monoclinic intermetallic Ni3Ga2Sn2 (space group Cm, no. 8), +1% uniaxial strain along [100]
functional: LDA
volume: 15.3 Å³/atom

cubic Rb3Bi
functional: PET-OMat-S (machine-learned potential)
volume: 47.8 Å³/atom

gamma-InSe (space group R3m, no. 160), +1% biaxial strain in the (0001) plane
functional: rVV10
remark: without LO-TO splitting
ω_max(Γ): 207 cm^-1
expt.: unstrained InSe (gamma (layered), R3m): highest zone-centre phonon = 227 cm⁻¹ (Raman)

cubic TiSiO4 (space group F-43m, no. 216)
functional: PBE
calculated Eg (direct): 4.213 eV

bulk Janus 3R-MoSSe, +1% biaxial strain in the (0001) plane
functional: PBE+D3(BJ)
out-of-plane strain normal to (0001): -0.572 %

tetragonal ordered Sn0.5Si0.5Se2 (space group I-4, no. 82)
functional: MACE-MPA-0 (machine-learned potential)
lowest zone-center optical phonon frequency (negative if imaginary): 45.97 cm^-1

YAg3Si2 (space group P6/mmm)
functional: PBEsol
ΔHf: -0.15 eV atom⁻¹

cubic CdNi3O4 (cadmium nickel oxide) (space group Pm-3m, no. 221), +0.5% uniaxial strain along [111]
functional: CHGNet 0.3.0 (machine-learned potential)
volume: 10.7 Å³/atom

trigonal SnSi5C6 (space group P3m1, no. 156)
functional: GFN1-xTB (tight binding)
calculated bandgap: 1.65 eV

monoclinic intermetallic FeCoPtNi (space group Pm, no. 6)
functional: PET-OMat-S (machine-learned potential)
lowest zone-center optical phonon frequency (negative if imaginary): 57.54 cm^-1

rhombohedral MgCdAlGa3S8 (space group R3m, no. 160)
functional: MACE-MPA-0 (machine-learned potential)
remark: without LO-TO splitting
ω_max(Γ): 380 cm^-1

Ru3Co5 (space group Pmm2), +1.5% biaxial strain in the (010) plane
functional: PBE
calculated bandgap: 0.00 eV

rhombohedral CdBe3SSe3 (space group R3m, no. 160)
functional: PBE
calculated Eg (direct): 2.586 eV

rhombohedral Sc2InGaO6 (scandium indium gallium oxide) (space group R3, no. 146), R3 order with 62% unlike pairs
functional: PBEsol
remark: doubtful: it includes the strain energy of another functional's geometry
ΔHf: -2.70 eV atom⁻¹

tetragonal intermetallic Zr3Ag3Sn2 (space group P4mm, no. 99)
functional: LDA
cell length a: 4.425 Å
lattice parameter c: 7.889 Å
theoretical density: 8.973 g/cm3
nearest-neighbor distance averaged over all atoms: 2.887 Å

orthorhombic HfZr2CN2 (space group Imm2, no. 44), +5.4% shear strain between [010] and [100]
functional: SevenNet-0 (machine-learned potential)
energy difference ΔE with respect to the unstrained lattice: 10.91 meV/atom
shear stress τ: 5.253 GPa

hexagonal MgGeN2 (space group P-6m2, no. 187)
functional: PBE
volume: 11.3 Å³/atom

ScGaTe2H2 (space group Pmm2)
functional: PBEsol
ΔHf: -0.37 eV atom⁻¹

cubic Lu2ZnS4 (lutetium zinc sulfide) (space group Fd-3m, no. 227)
functional: MACE-MPA-0 (machine-learned potential)
remark: without LO-TO splitting
ω_max(Γ): 352 cm^-1

rhombohedral CdMnSeTe (space group R3m, no. 160), +1% uniaxial strain along [0001]
functional: SCAN
remark: not the ground state
maximum spin magnetic moment on a single atom: 4.445 Bohr magnetons

orthorhombic CrTi2HfN4 (chromium titanium hafnium nitride) (space group Pmmm, no. 47), +1% biaxial strain in the (001) plane
functional: PBE
calculated bandgap: 0.00 eV

hexagonal Zr6BiSb (zirconium bismuth antimonide) (space group P-6m2, no. 187)
functional: PBE
volume: 22.6 Å³/atom

monoclinic MnPS3 (space group C2/m, no. 12)
functional: rev-vdW-DF2
ΔHf: -0.43 eV atom⁻¹

orthorhombic ordered Ge1.5Si1.5N4 (space group Imm2, no. 44), +3% biaxial strain in the (001) plane, other dimensions held
functional: mBJ
calculated bandgap: 3.28 eV